CaIrO3 (space group Cmcm) (+0.8% biaxial strain parallel to (001)) was studied in PBEsol, where its atomic volume equals 11 Å^3/atom. When unstrained CaIrO3 (Cmcm) is measured, the volume is 11.34 Å³/atom (298 K, diffraction).
Within PET-OMat-S (machine-learned potential), Li8SnO6 (space group R-3) (-2% biaxial strain in the (10-10) plane) is found to have an atomic volume of 9 Å^3/atom. When unstrained Li8SnO6 (R-3) is measured, the volume is 8.77 Å³/atom (diffraction).
Within SevenNet-l3i5 (machine-learned potential), La2CF (space group R-3m) is found to have an atomic volume of 20 Å^3/atom.
Within PET-OMat-S (machine-learned potential), LiBaB3S6 (space group Cc) is found to have an atomic volume of 23 Å^3/atom. When LiBaB3S6 (Cc) is measured, the volume is 22.00 Å³/atom (diffraction).